Computed values

When Ba3In2O6 (I4/mmm) (-1.2% uniaxial deformation along [001]) is calculated with SCAN, the calculated Eg is 1.29 eV. In experiments on unstrained Ba3In2O6 (tetragonal, I4/mmm), the band gap is 2.8 eV (powder).
When AlMoRhCo (Pmmm) (pressurized to 7.5 GPa) is calculated with DFT (PBE), the calculated Eg is 0.00 eV.
When Nb2O5 (Pbam) is calculated with DFT (PBEsol), the energy difference ΔE with respect to the I4/mmm phase is -65.32 meV per atom.
We ran r2SCAN meta-GGA on PbHgS2 (P3m1) and found that its volume per atom is 30.5 Å^3/atom.
We ran r2SCAN meta-GGA on AgGaO2 (P3m1) and found that its wavenumber of the lowest-lying optical phonon at the Brillouin zone centre (negative if imaginary) is 21.58 1/cm.
When CaGa2 (P6/mmm) (P6/mmm starting geometry) is calculated with DFT (PBE), the DOS(EF) is 0.423 states/eV per atom and the ⟨vF⟩ is 7.272 10⁵ m/s.
We ran DFT (PBE) on ordered Ta0.25Nb0.75Bi (Pmm2) (pressurized to 6 GPa) and found that its volume per atom is 22.1 Å^3/atom.
We ran r2SCAN meta-GGA on CdSnN2 (R3m) (pressurized to 3 GPa) and found that its average DOS within approximately ±0.2 eV of the Fermi level is 0.123 states/eV per atom.
When SnSi4C5 (P3m1) (-1% uniaxial strain along [0001]) is calculated with DFT (PBE), the energy difference ΔE with respect to the unstrained lattice is 1.705 meV per atom and the uniaxial stress (tension positive) is -4.638 GPa.
We ran PET-MAD-S 1.6+D3(BJ) (machine-learned potential) on Bi2S3 (R-3m) (-1.5% biaxial strain in the (0001) plane) (remark: without LO-TO splitting) and found that its highest-frequency Γ mode without LO–TO splitting is 282 1/cm.
We ran GLLB-SC on Li2ZnSnSe4 (I-4) (-1% biaxial strain in the (001) plane) and found that its electron band mass is 0.32 m_0.
We ran HSE06 hybrid DFT on a sheet of Sn4Se4TeS3 and found that its ionisation energy is 6.43 eV.
When Co2Ag3Cu (P2/m) is calculated with DFT-LDA, the calculated Eg is 0.00 eV.
We ran DFT (PBE) on PtCu2 (P-3m1) (remark: without LO-TO splitting) and found that its highest-frequency Γ mode without LO–TO splitting is 233 1/cm.
When CaTiCl5 (C2/c) (+0.75% uniaxial deformation along [001]) is calculated with PET-OMat-S (machine-learned potential), the energy difference ΔE with respect to the unstrained lattice is 0.251 meV per atom and the uniaxial stress (tension positive) is 0.371 GPa.
When PtNiSn2 (P-3m1) is calculated with PET-OMat-S (machine-learned potential), the volume per atom is 19.1 Å^3/atom.
When ordered Mg0.5Zn0.5Se0.5Te0.5 (Pmm2) (+1.5% (001) biaxial strain, out-of-plane dimension fixed) is calculated with PBEsol+U, the wavenumber of the lowest-lying optical phonon at the Brillouin zone centre (negative if imaginary) is 55.12 1/cm.
When ordered Si0.5Ge0.5S2 (P2_1) is calculated with MACE-MPA-0 (machine-learned potential), the wavenumber of the lowest-lying optical phonon at the Brillouin zone centre (negative if imaginary) is 49.92 1/cm.
We ran r2SCAN meta-GGA on tetragonal BaTiO3 (remark: doubtful: it includes the strain energy of another functional's geometry) and found that its formation energy per atom is -3.45 eV per atom. When it is measured, the formation enthalpy is -1659.8 kJ/mol, or -3.4405 eV/atom (298 K).
We ran DFT (PBE) on cubic LaAlO3 (remark: doubtful: it includes the strain energy of another functional's geometry) and found that its formation energy per atom is -3.23 eV per atom. As measured, La2Al2O6 (R-3c) has a formation enthalpy of -3588 kJ/mol (298 K).
When CoAgAl2 (P4/mmm) is calculated with PET-OMat-S (machine-learned potential) (remark: without LO-TO splitting), the highest-frequency Γ mode without LO–TO splitting is 351 1/cm.
We ran EAM (force field) on Fe5Co6Pt2Ni (P4mm) (uniaxial ε_[110] = +3%, ε⊥ = 0) and found that its energy difference ΔE with respect to the unstrained lattice is 10.47 meV per atom and its uniaxial stress (tension positive) is 9.307 GPa.
We ran AM05 on Cu3Au-type NiPt3 and found that its average DOS within approximately ±0.4 eV of the Fermi level is 1.510 states/eV per atom and its largest local magnetic moment (spin contribution) is 0.841 Bohr magnetons.
We ran DFT (PBEsol) on SrPbHfTiO6 (I-4) (+2% equibiaxial strain in (100)) and found that its c-axis length is 8.223 angstrom, its calculated density is 7.849 g/cm3, its mean NN distance is 2.078 angstrom, its shortest O–X distance (X in the first shell) is 1.915 angstrom, its longest O–neighbour distance in the first coordination sphere is 2.188 angstrom and its lattice strain perpendicular to the (100) planes is -1.386 %.